At the PBE+D3(BJ) level, calcium bromide chloride in P2/m ((001)-plane biaxial strain: -2.4%) shows a mean atomic volume of 29.1 Å^3/atom.
According to r²SCAN, CdIn2SnO6 in P-6m2 has a mean atomic volume of 13.9 Å^3/atom.
At the PET-OMat-S (machine-learned potential) level, KI in Fm-3m shows a mean atomic volume of 46.4 Å^3/atom. Experimentally, it has a volume of 43.78 Å³/atom (diffraction).
At the GGA-PBEsol level, Pb2TiSnO6 in P4/mmm shows a mean atomic volume of 12.8 Å^3/atom.
At the GGA-PBEsol level, Pb3ZrTi2O9 in Pmm2 shows a mean atomic volume of 13.3 Å^3/atom.
According to PET-OMat-S (machine-learned potential), hexagonal Mg2Ni has a mean atomic volume of 17.0 Å^3/atom. In experiments on it, the volume is 17.17 Å³/atom (diffraction).
At the MACE-MPA-0 (machine-learned potential) level, lithium chromium titanium oxide in Imma shows a mean atomic volume of 10.7 Å^3/atom.
At the SevenNet-l3i5 (machine-learned potential) level, Mg3SiO5 in R3m shows a mean atomic volume of 11.1 Å^3/atom.
At the PET-OMat-S (machine-learned potential) level, Ru4GeSi3 in R3 (+4.5% biaxial strain in the (11-20) plane) shows a mean atomic volume of 14.4 Å^3/atom.
According to LDA, 1T-titanium(IV) selenide (at 2 GPa) has a mean atomic volume of 19.0 Å^3/atom. As measured, TiSe2 (P-3m1) at ambient pressure has a volume of 21.60 Å³/atom (diffraction).
According to MACE-MPA-0 (machine-learned potential), TaNbN2 in P321 has a mean atomic volume of 11.3 Å^3/atom.
At the r²SCAN level, Hf5ZrN6 in P2/m (-0.5% uniaxial strain parallel to [010]) shows a mean atomic volume of 11.6 Å^3/atom.
According to r2SCAN+rVV10, half-Heusler TiCoAs has a mean atomic volume of 14.3 Å^3/atom.
At the GFN1-xTB (tight binding) level, CSi2 in P3m1 (remark: doubtful: it relaxed to a cell whose proportions differ from the given one's by over 8%) shows a mean atomic volume of 14.4 Å^3/atom.
At the CHGNet 0.3.0 (machine-learned potential) level, titanium(IV) oxide in Fd-3m shows a mean atomic volume of 24.7 Å^3/atom. In the lab, TiO2 (P42/mnm) shows a volume of 10.41 Å³/atom (diffraction).
At the rigid-ion Morse (force field) level, rutile SnO2 in P42/mnm (+1% biaxial strain in the (001) plane) shows a mean atomic volume of 12.1 Å^3/atom. When unstrained SnO2 (P42/mnm) is measured, the volume is 11.97 Å³/atom (diffraction).